When RbH2I2Br (Imm2) is calculated with r2SCAN+rVV10, the atomic volume is 36.2 A^3/atom.
We ran GGA-PBEsol on rhombohedral Li5Mg3Pd5Ge5 (R3m, No. 160) (wavelength: 532, thickness: 10) and found that its lowest of the three principal plasma energies is 4.98 eV, its plasma frequency anisotropy ωp,mid/ωp,max along the principal axes is 1, its width of the transparency window above the lowest plasmon is 0.00 eV, its spectral reflectance at 532 nm is 68 %, its quasi-static Q_LSPR (−ε1/ε2) at 532 nm is 1.95 and its perceptual lightness L* is 88.
We ran HSE on KAlSiO4 (P31c) and found that its calculated band gap is 6.34 eV.
We ran GGA-PBEsol on cubic RhBe2 (Fd-3m, No. 227) and found that its heat of formation is -0.47 eV/atom.
When rhombohedral Li6TeO6 (R-3, No. 148) is calculated with r2SCAN, of the electrons alone, at long wavelengths, the optical anisotropy Δn is 0.003 and the refractive index is 1.710.
We ran r2SCAN+rVV10 on tetragonal LaRu2As2 (I4/mmm, No. 139) and found that its heat of formation is -0.87 eV/atom.
We ran r2SCAN+rVV10 on tetragonal BaCu2S2 (I4/mmm, No. 139) and found that its hole effective mass in the lightest direction is 1.08 mₑ, its largest principal effective mass of holes is 3.52 mₑ, its hole density-of-states effective mass is 3.62 mₑ, its vertical energy spacing from the valence band edge to the next band below is 0.00 eV, its minimum VB1–VB2 splitting over states near the VBM is 0.00 eV and its absolute VBM offset between spin channels is 0.00 eV.
We ran r2SCAN+rVV10 on cubic ScPdAs (F-43m, No. 216) and found that its heat of formation is -1.14 eV/atom.
We ran r²SCAN on hexagonal Ba2CuSi (P63/mmc, No. 194) and found that its ρ is 4.08 g/cc, its energy above the lowest-energy combination of other phases is 17 meV/atom, its atomisation energy per atom is 3.48 eV/atom and its D(EF) is 0.62 per eV per atom.
When trigonal P2O3S2 (P321, No. 150) is calculated with r2SCAN+rVV10, the ρ is 2.10 g/cc and the atomisation energy per atom is 4.45 eV/atom.
When B2 ThTe is calculated with GGA-PBEsol, the ρ is 10.88 g/cc and the D(EF) is 0.47 per eV per atom. Experimentally, ThTe (Pm-3m) has a density of 10.61 g/cm³ (CsCl type, X-ray density).
We ran GGA-PBE on rhombohedral Na2PdAg3 (R-3m, No. 166) and found that its calculated band gap is 0.00 eV.
We ran r2SCAN+rVV10 on ZrCuSiAs-type LaZnAsO (P4/nmm) and found that its average electron effective mass is 0.25 mₑ.
We ran DD-RSH-CAM with spin-orbit coupling on orthorhombic RbAgTe (Pnma, No. 62) and found that its calculated band gap is 1.79 eV.
When trigonal In3Ta3O6(BO3)2 (P31m, No. 157) is calculated with r²SCAN, the net spin moment is 0.00 μB/atom.
We ran r2SCAN+rVV10 on Bi2SnS4 (R-3m) and found that its calculated band gap is 0.77 eV. Experiment gives Bi2SnS4 (hexagonal) a band gap of 0.54 eV.
We ran r²SCAN on hexagonal NaHgZn4 (P-6m2, No. 187) and found that its heat of formation is -0.04 eV/atom.
We ran r2SCAN+rVV10 on Cs2MgH4 (I4/mmm) and found that its ρ is 3.70 g/cc, its energy above the lowest-energy combination of other phases is 0 meV/atom and its atomisation energy per atom is 2.18 eV/atom.
We ran r2SCAN+rVV10 on tetragonal NaSrBiI2 (P4/nmm, No. 129) and found that its atomic volume is 34.6 A^3/atom.
We ran HSE on CaSbS2I (C2/m) and found that its calculated band gap is 1.96 eV.
We ran PBEsol, quasi-harmonic to first order on β-LiPb (Pm-3m) and found that its direction-averaged linear CTE at 300 K from PBEsol is 28.6 ppm/°C, its GGA-PBEsol mean Grüneisen coefficient at 300 K is 1.66 and its PBEsol thermal pressure coefficient at 300 K is 2.99 MPa/K.
We ran r2SCAN+rVV10 on rhombohedral TlLuS2 (R-3m, No. 166) and found that its minimum optical vibrational frequency is 44 cm^-1 and its highest phonon frequency is 295 cm^-1.
We ran GGA-PBE on Sn2TaS2 (R3m) and found that its atomic volume is 22.8 A^3/atom.
When trigonal MgF2 (P-31m, No. 162) is calculated with r²SCAN, the atomic volume is 10.7 A^3/atom. In the lab, MgF2 (P42/mnm) shows a volume of 10.87 Å³/atom (diffraction).
We ran GGA-PBEsol on tetragonal CaPdGe3 (I4mm, No. 107) (wavelength: 633, thickness: 10) and found that its lowest of the three principal plasma energies is 4.20 eV, its spectral reflectance at 633 nm is 52 %, its quasi-static Q_LSPR (−ε1/ε2) at 633 nm is 0.00, its perceptual lightness L* is 78, its CIELAB red–green component is 1 and its b* color value (+ yellow, − blue) is -7.
When ZnAl2SiP4 (P2221) is calculated with HSE06 with spin-orbit coupling, the calculated band gap is 1.99 eV.
We ran r2SCAN+rVV10, averaged at 300 K on tetragonal Ba2OTe (P4/nmm, No. 129) and found that its ⟨mh*⟩ is 0.98 mₑ.
We ran r2SCAN+rVV10 on trigonal Ba2SeCl2 (P-3m1, No. 164) (remark: without LO-TO splitting) and found that its maximum zone-center phonon frequency (no LO-TO splitting) is 179 cm^-1.
When orthorhombic AcAsTe (Pnma, No. 62) is calculated with r2SCAN+D4, the ρ is 7.68 g/cc and the energy above the lowest-energy combination of other phases is -27 meV/atom.
When cubic Ba4Ge (Pm-3m, No. 221) is calculated with r2SCAN, for the best-conducting or the mean polarisation (remark: above a zero of ε1 at 0.19 eV that is too damped to count), the Epl of the lowest plasmon mode (best-conducting or average polarization) is 3.66 eV.
When tetragonal Y4SiSb2Br (I4/mmm, No. 139) is calculated with r²SCAN, the heat of formation is -1.28 eV/atom.
We ran r2SCAN+rVV10 on HfGeTe4 (Pmn21) and found that its calculated EP at the smallest direct gap is 0.58 eV and its calculated blueshift of the optical absorption onset from the electronic band gap is 0.24 eV.